First-principles data

MgZnGe2O6 [R3], -1% biaxial strain in the (0001) plane
functional: HSE06@PBE
computed minimum direct energy gap: 5.133 eV

tetragonal ordered Sn0.25Si0.25Ge0.5 [P-4m2]
functional: HSE06
computed minimum direct energy gap: 0.698 eV

Pb2ZrHfO6 [P4/mmm], at 6 GPa
functional: GLLB-SC
computed minimum direct energy gap: 4.631 eV

rhombohedral TiBaO3
functional: GW (G₀W₀@PBE)
computed minimum direct energy gap: 4.738 eV
measured: TiBaO3 (tetragonal, P4mm): smallest direct gap 3.13 eV (single crystal, 298 K, from k^2 extrapolation, optical absorption edge)

trigonal AlIn2P2As [P3m1]
functional: HSE06
computed minimum direct energy gap: 1.336 eV

trigonal AlBN2 [P3m1], external pressure of 4 GPa
functional: HSE06@PBE
computed minimum direct energy gap: 6.664 eV

tetragonal CuNa3O3 [P42/mnm], under biaxial strain of -1.5% in the (110) plane
functional: PBEsol
remark: doubtful
computed minimum direct energy gap: 1.147 eV

monoclinic ordered Sn0.5Si0.5O2 [Cc]
functional: HSE06@PBE
computed minimum direct energy gap: 4.917 eV

monoclinic NiPS3 [C2/m], +1% biaxial strain parallel to (001), zero out-of-plane strain
functional: PBE+D3(BJ)
computed minimum direct energy gap: 0.756 eV
measured: unstrained NiPS3 (C2/m): band gap 1.6 eV

monoclinic ordered In0.5GaAl0.5O3 [Cm], under biaxial strain of +1.5% in the (010) plane
functional: mBJ
computed minimum direct energy gap: 3.787 eV

cubic ordered Sn0.125Si0.375Ge0.5 [P-43m]
functional: PBE
computed minimum direct energy gap: 0.156 eV

hexagonal ordered InSe0.5S0.5 [P63mc], external pressure of 2 GPa
functional: HSE06@PBE
computed minimum direct energy gap: 1.338 eV

orthorhombic CrMoO6 [Amm2], under biaxial strain of -0.75% in the (001) plane
functional: HSE06
computed minimum direct energy gap: 3.395 eV

tetragonal SnHfSr2O6 [I4/m], under biaxial strain of -1.5% in the (001) plane
functional: HSE06@PBE
computed minimum direct energy gap: 6.236 eV

monoclinic ordered Ta0.5Nb0.5N [Cm]
functional: B3LYP
computed minimum direct energy gap: 1.770 eV

ScCl3 [P63/m]
functional: WC
computed minimum direct energy gap: 3.091 eV

cubic ordered Ge0.125Si0.875 [P-43m], -2% strain applied along the [111] axis
functional: HSE06@PBE
computed minimum direct energy gap: 0.761 eV

rhombohedral SnSrO2 [R3m]
functional: r2SCAN+rVV10
computed minimum direct energy gap: 2.679 eV

Al2O3 [R3m], +2.4% uniaxial strain along [0001], other dimensions held
functional: GW (G₀W₀@PBE)
computed minimum direct energy gap: 6.188 eV
measured: unstrained Al2O3 (α, R-3c): band gap 8.8 eV (300 K)

wolframite-type WMgO4, under biaxial strain of +0.8% in the (100) plane
functional: PBE0@PBE
computed minimum direct energy gap: 5.876 eV
measured: unstrained WMgO4 (wolframite, monoclinic, P2/c): band gap 4.06 eV

trigonal Mg6SeSTe4 [P3]
functional: HSE06@PBE
computed minimum direct energy gap: 2.777 eV

tetragonal ordered Ge2.5Si0.5N4 [I-4], +2% biaxial strain parallel to (001), zero out-of-plane strain
functional: HSE06@PBE
computed minimum direct energy gap: 3.347 eV

tetragonal InSc2YN4 [P4mm]
functional: PBE
computed minimum direct energy gap: 0.431 eV

Y5AlN6 [P-6m2]
functional: PBEsol
computed minimum direct energy gap: 1.045 eV